DFT results

crystal	space group	system	functional	remark	result	experimental value
β-CdAu	-	-	PBEsol	-	N(E) within ~0.2 eV of EF 0.248 states/eV per atom; mean magnitude of the group velocity on the Fermi surface 15.31 10⁵ m/s; elastic stiffness c11 116.9 GPa; elastic stiffness c12 116.8 GPa; elastic stiffness c44 51.64 GPa; arithmetic mean of the Voigt and Reuss shear moduli 16.52 GPa	C11 90.3 GPa (bcc, single crystal, ordered), C12 82.9 GPa (bcc, ordered, single crystal), C44 43.9 GPa (bcc, ordered, single crystal)
ZrS2	Pca21, #29	-	HSE06@PBE	-	calculated VBM–CBM gap 1.9 eV	ZrS2 (P-3m1): band gap 1.78 eV (single crystal, optical absorption)
BiSbS3	-	two-dimensional crystal	r²SCAN+D4	doubtful	EA 5.2 eV	-
Zr2NbWC4	C2/m	-	PBE	-	N(E) within ~0.2 eV of EF 0.333 states/eV per atom	-